We ran DFT (PBE) on hexagonal TbNiAs (P6_3/mmc) (remark: 4f levels left out) and found that its theoretical band gap is 0.00 eV.
When orthorhombic MgAlPSe (Pmn2_1) is calculated with r²SCAN+rVV10, the theoretical band gap is 2.78 eV.
We ran HSE06 hybrid DFT on rhombohedral LiNbN2 (R-3m) and found that its theoretical band gap is 1.77 eV.
We ran HSE06 hybrid DFT on rhombohedral InNbI6 (R-3) and found that its theoretical band gap is 0.74 eV.
When triclinic RuIrAs3S (P-1) is calculated with HSE06 hybrid DFT, the theoretical band gap is 0.85 eV.
When orthorhombic CoVO4 (Imma) (no spin) is calculated with r²SCAN+U, the theoretical band gap is 1.73 eV.
When FeGaReO6 (P-421m) is calculated with r²SCAN+rVV10, the theoretical band gap is 0.48 eV.
We ran HSE06 hybrid DFT on Ba2TiNbS6 (P-6m2) and found that its theoretical band gap is 0.00 eV.
When beta-Y2Si2O7 (C2/m) is calculated with HSE06 hybrid DFT, the theoretical band gap is 6.63 eV.
We ran HSE06 hybrid DFT on monoclinic Cs2TaS3 (C2/m) and found that its theoretical band gap is 1.56 eV.
We ran DFT (PBE) on orthorhombic Rb2LiVSe4 (Fddd) and found that its theoretical band gap is 1.18 eV.
We ran HSEsol on rhombohedral RbBiS2 (R-3m) and found that its theoretical band gap is 1.95 eV. As measured, it has a band gap of 1.36 eV (300 K, thermal gap).
We ran HSE06 hybrid DFT on monoclinic V3O7 (P2_1/m) and found that its theoretical band gap is 0.00 eV.
We ran r²SCAN+rVV10 on Ca3SiI2 (P-3m1) and found that its theoretical band gap is 0.00 eV.
When cubic Rb3Sb (Fm-3m) is calculated with HSEsol, the theoretical band gap is 1.16 eV. In the lab, Rb3Sb (Fm-3m) shows a band gap of 1.0 eV (cubic, Li3Bi type, p-type).
When Gd2MnFeO6 (P21/c) is calculated with r²SCAN+U+rVV10, the theoretical band gap is 0.89 eV.